First-principles data

crystal	symmetry	system	measured	functional	remark	result
TiBiFe2O6	R3	+2% biaxial strain in the (0001) plane, other dimensions held	-	DFT-PBEsol	doubtful	strain-induced change in total energy 10.17 meV atom⁻¹
tetragonal zirconium dioxide	I4$_{1}$/amd	same cell size and shape as TiO$_{2}$	unstrained ZrO2 (baddeleyite, P21/c): size of the birefringence 0.07 (greatest minus least index); unstrained ZrO2 (phase not stated): electronic permittivity 4.8 (from refractive index squared), refractive index 2.1 (at 633 nm)	DFT-PBEsol	-	lowest zone-center optical phonon frequency (negative if imaginary) -222.4 cm-1; average ε$_{∞}$ 4.610; n$_{avg}$ (long-wavelength limit, mean over directions) 2.147; birefringence n$_{∥}$ − n$_{⊥}$ relative to the optic axis -0.112
cubic K$_{4}$SnS$_{4}$	P-43m	(001) biaxial strain, ε = -0.75%	-	PET-MAD-S 1.6 (machine-learned potential)	-	strain-induced change in total energy 0.453 meV atom⁻¹; average in-plane normal stress (+ tensile, − compressive) -0.336 GPa
orthorhombic Tl$_{6}$VNbO$_{8}$	Amm2	(001) biaxial strain, ε = -0.8%	-	DFT-PBE	-	unit cell dimension a 11.04 Å; lattice constant b 8.376 Å; lattice parameter c 7.509 Å; ρ$_{calc}$ 7.168 g/cc; ⟨d$_{NN}$⟩ 2.090 Å; shortest center-to-vertex distance in the Tl coordination polyhedron 2.488 Å
rhombohedral InGaPAs	R3m	-	-	DFT-PBE	-	unit cell dimension a 4.129 Å; lattice parameter c 20.41 Å; ρ$_{calc}$ 4.803 g/cc; ⟨d$_{NN}$⟩ 2.505 Å
trigonal BeZn$_{2}$S$_{2}$Se	P3m1	-	-	mBJ	-	calculated electronic band gap 3.35 eV
alpha-quartz silica	-	(0001) biaxial strain, ε = -1%	unstrained SiO2 (P42/mnm): optical gap 8.75 eV (single crystal, 290 K, optical absorption threshold)	DFT-PBEsol	-	calculated lowest direct band-gap energy E$_{dir}$ 6.023 eV
tetragonal ZrTiN$_{2}$	P4/mmm	at p = 6 GPa	-	DFT-PBE	without LO-TO splitting	ω$_{max}$(Γ) 573 cm-1
rhombohedral aluminium fluoride	-	-	a = 4.92 Å (hexagonal), density 3.2 g/cm³	DFT-PBE	-	unit cell dimension a 5.063 Å; lattice parameter c 12.62 Å; ρ$_{calc}$ 2.987 g/cc; ⟨d$_{NN}$⟩ 1.824 Å
trigonal ZnCdNF	P3m1	at p = 5 GPa	-	DFT-PBE	-	DOS near E$_{F}$ (about ±0.2 eV) 0.121 states/eV per atom
rhombohedral Li$_{2}$TaNbO$_{6}$	R3	-	-	SevenNet-0 (machine-learned potential)	-	V/N 11.0 Å³ per atom
hexagonal germanium carbide	P-6m2	-	-	DFT (LDA)	-	calculated lowest direct band-gap energy E$_{dir}$ 1.422 eV